Compound	Space group	Case	Method	Remark	Result	lab value
sodium molybdenum nitride (Na$_{3}$Mo$_{2}$N$_{5}$)	I4$_{1}$	(101)-oriented surface	r2SCAN meta-GGA	may be polar	E$_{surf}$ 1.0 J m⁻²	-
CaB2C2	I4/mcm	-	r2SCAN+rVV10	-	bulk modulus K 145 GPa	-
magnesium selenite (MgSeO$_{3}$)	Pnma	-	the study of doping limits (r2SCAN, against HSE06's band edges)	-	n-type doping limit (E$_{CBM}$ − E$_{F}$) 2.44 eV; p-type pinning energy relative to the VBM 0.57 eV	-
magnesium niobium nitride (Mg$_{2}$NbN$_{3}$)	P2$_{1}$/c	(10$\bar{1}$)-oriented surface	r2SCAN meta-GGA	-	E$_{surf}$ 1.2 J m⁻²	-
HfP$_{2}$S$_{6}$	Fdd2	-	r2SCAN meta-GGA	-	magnetization M 0.0 μB/atom	-
manganese palladium boride (Mn$_{2}$Pd$_{6}$B)	P4/mmm	-	r2SCAN meta-GGA	-	heat of formation -0.4 eV per atom	-
Al$_{3}$AsTe$_{3}$	Cm	-	G0W0 from r2SCAN	-	calculated G₀W₀ gap 1.67 eV	-
ZrSiTe$_{4}$	Cmc2$_{1}$	-	the study of doping limits (r2SCAN+rVV10, against HSE06's band edges)	-	n-type doping limit (E$_{CBM}$ − E$_{F}$) -0.29 eV; p-type pinning energy relative to the VBM -0.48 eV	-
indium iridium oxide (InIrO$_{4}$)	P2$_{1}$/c	double counting: following, kelvin: 600	r2SCAN+DMFT at 600 K, paramagnetic	-	paramagnetic DMFT band gap 0.0 eV	-
magnesium iridium oxide (MgIrO$_{4}$)	Cmmm	neutral vacant O site, oxygen chemical potential at its upper limit	r2SCAN meta-GGA	-	ΔE$_{f}$ 2.0 eV	-
AgCuIn$_{2}$Sn$_{2}$S$_{8}$	C222$_{1}$	(010)-oriented surface	r2SCAN+rVV10	-	E$_{surf}$ 0.5 J m⁻²	-
Co2TaGa	Fm-3m	-	r2SCAN meta-GGA	-	bulk modulus K 219 GPa	-
n = 3 Ruddlesden-Popper Ca$_{4}$Ti$_{3}$O$_{10}$	-	-	r2SCAN+rVV10	-	calculated VBM–CBM gap 2.9 eV	-
hafnium tantalum nitride (HfTaN)	P4/nmm	-	r2SCAN meta-GGA	-	heat of formation -1.2 eV per atom	-
skutterudite CoAs3	Im-3	-	r2SCAN meta-GGA	-	V/N 17 Å³ per atom	volume 17.26 Å³/atom (diffraction)
ZnAu2SiO4	Pc	-	r2SCAN meta-GGA	-	calculated VBM–CBM gap 1.9 eV	-